DFT results

According to r2SCAN meta-GGA, ordered LaIn0.5Ga1.5Al2 [Amm2] (ε = +1.6% along [001], all other strain components zero) (remark: without LO-TO splitting) has a highest-frequency Γ mode without LO–TO splitting of 278 cm-1.
According to SevenNet-0 (machine-learned potential), Mg3Se2Te [Imm2] (remark: without LO-TO splitting) has a highest-frequency Γ mode without LO–TO splitting of 263 cm-1.
According to PET-OMAD-S+D3(BJ) (machine-learned potential), LiScBr4 [P2/m] has a K0 of 21 GPa.
At the DFT-LDA level, Hf3TaCN3 [Pm-3m] shows a density of electronic states g(E) within roughly 0.2 eV on either side of the Fermi level of 0.290 states/eV per atom.
According to r²SCAN+D3(BJ), La2In2O2Se3S [Pmc2_1] has an E_f of -1.99 eV atom⁻¹.
According to WC, GaN ((10-10) biaxial strain, ε = +3%) (remark: without LO-TO splitting) has a highest-frequency Γ mode without LO–TO splitting of 629 cm-1. As measured, unstrained GaN (P63mc) has a highest zone-centre phonon of 692 cm⁻¹ (300 K, inelastic x-ray scattering).
At the r²SCAN+SOC level, ordered CsLaZn0.5Cd0.5Te3 [Amm2] shows an E_f of -1.38 eV atom⁻¹.
At the DFT (PBEsol) level, ordered Ga0.2Al0.8P [I-4] ((001) biaxial strain, ε = -1.6%) shows a lowest ω_opt(Γ) (< 0 if imaginary) of 131.0 cm-1, an average κL at 300 K of 36.53 W/m·K, a κL (⊥ c, 300 K) of 36.54 W/m·K, a lattice thermal conductivity κL along c at 300 K of 36.50 W/m·K and an average κL at 300 K (isotopically pure) of 37.20 W/m·K.
According to DSH, SO3 [Pnna] has a calculated Eg of 5.85 eV.
According to r²SCAN+rVV10, BN [P-6m2] (-3% [1-100] uniaxial strain) (remark: doubtful) has a lattice parameter c of 6.499 Å. When unstrained BN (α, hexagonal, P-6m2) is measured, a = 2.504, c = 6.661 Å.
According to r2SCAN meta-GGA, Li2Cu3Ni3 [Fmmm] (remark: doubtful: the cell and its end members may not have kept one structure) has a LiCu3–LiNi3 mixing energy (Pm-3m endmembers as reference) of 28.43 meV/atom.
According to r2SCAN meta-GGA, Sc3W2Se [Immm] has a density of electronic states g(E) within roughly 0.2 eV on either side of the Fermi level of 1.024 states/eV per atom.